Simulation summary

With DFT-r2SCAN, we obtain for monoclinic ordered W0.2Mo0.8 (C2/m) a lattice constant a of 13.02 Å, a lattice constant b of 4.459 Å, a lattice constant c of 2.740 Å, a density of 11.97 g/cm³, a mean distance to the nearest neighbour of 2.732 Å and a β of the conventional cell of 98.03 °. With DFT-r2SCAN, we obtain for κ-aluminum(III) oxide a lattice constant a of 4.834 Å, a lattice constant b of 8.307 Å, a lattice constant c of 8.931 Å, a density of 3.777 g/cm³ and a mean distance to the nearest neighbour of 1.797 Å. Measurements on it find a = 4.834, b = 8.31, c = 8.935 Å (diffraction, on the paper's own axes) and a density of 3.72 g/cm³ (κ). Calculations on TaNb4Ru5 (P2/m) with DFT-r2SCAN yield a lattice constant a of 6.944 Å, a lattice constant b of 3.071 Å, a lattice constant c of 7.460 Å, a density of 11.12 g/cm³, a mean distance to the nearest neighbour of 2.642 Å and a β of the conventional cell of 96.50 °. With DFT-HSE06, we obtain for trirutile magnesium ditantalate ([110] axis strained uniaxially by +3%) a lattice constant a of 4.797 Å, a lattice constant c of 9.110 Å, a density of 7.642 g/cm³, a mean distance to the nearest neighbour of 1.986 Å, a shortest distance from Ta to its first shell of neighbours of 1.955 Å and a longest distance from Ta to its first shell of neighbours of 2.032 Å. Experimentally, unstrained MgTa2O6 (tri-rutile, P42/mnm) has a = 4.719, c = 9.2 Å (powder, diffraction).